As3 Pd2 Rb1 Zr2 (space group P-3m1, no. 164) was studied in r2SCAN meta-GGA, where its cell volume per atom equals 23.5 Å³/atom.
In the lab, Ba1 F4 Mg1 (Cmc21) shows an optical gap of 9.5 eV (absorption onset from transmission and excitation spectra). Ba1 F4 Mg1 (space group Cmc2_1, no. 36) was studied in HSE06 hybrid DFT, where its calculated lowest direct bandgap equals 9.33 eV.
Li1 Rh1 S2 (space group R-3m, no. 166) (temperature: 300, bands: hse06, carriers: holes, doping: 19) was studied in perturbation theory (r2SCAN), where its electronic dielectric constant supplied to AMSET equals 10.9.
In experiments on Cs2 Li1 Nb1 S4 (P-1), the volume is 30.37 Å³/atom (diffraction). Within r2SCAN+rVV10, Cs2 Li1 Nb1 S4 (space group P-1, no. 2) is found to have a cell volume per atom of 30.4 Å³/atom.